DFT (PBE) gives orthorhombic LaAlPAs (No. 25) a formation enthalpy of -0.70 eV/atom. DFT (PBE) gives cubic SrTaO₃ a formation enthalpy of -2.85 eV/atom. PW91 predicts that monoclinic In₂GeSiO₇ (No. 8) (remark: doubtful: it includes the strain energy of another functional's geometry) has a formation enthalpy of -1.91 eV/atom. optB88-vdW predicts that VReS4 (P-3m1) (remark: doubtful: it includes the strain energy of another functional's geometry) has a formation enthalpy of -0.78 eV/atom. RPBE gives orthorhombic NbTaV₂Si₄ (No. 47) (remark: doubtful: it includes the strain energy of another functional's geometry) a formation enthalpy of -0.24 eV/atom. PET-OMat-S (machine-learned potential) gives orthorhombic WCu (No. 67) a formation enthalpy of 0.23 eV/atom. DFT (PBEsol) gives tetragonal HfZrGe₂O₈ (No. 89) a formation enthalpy of -2.68 eV/atom. DFT (PBE) predicts that orthorhombic ordered Ta₀.₅Nb₀.₅C (No. 25) (remark: doubtful: it includes the strain energy of another functional's geometry) has a formation enthalpy of -0.21 eV/atom. rVV10 predicts that hexagonal ReSbBr (No. 187) has a formation enthalpy of 0.48 eV/atom. PET-MAD-S 1.6 (machine-learned potential) predicts that beta-Si3N4 (P63/m) has a formation enthalpy of -1.31 eV/atom. In experiments on Si3N4 (P63/m), the formation enthalpy is -828 kJ/mol (powder, 298.15 K, fluorine combustion calorimetry). DFT (r2SCAN) predicts that rhombohedral Cd₃InAlO₆ (No. 160) (remark: doubtful: it includes the strain energy of another functional's geometry) has a formation enthalpy of -1.55 eV/atom. DFT (PBE) gives orthorhombic CdZr₂NiIn (No. 65) a formation enthalpy of -0.32 eV/atom.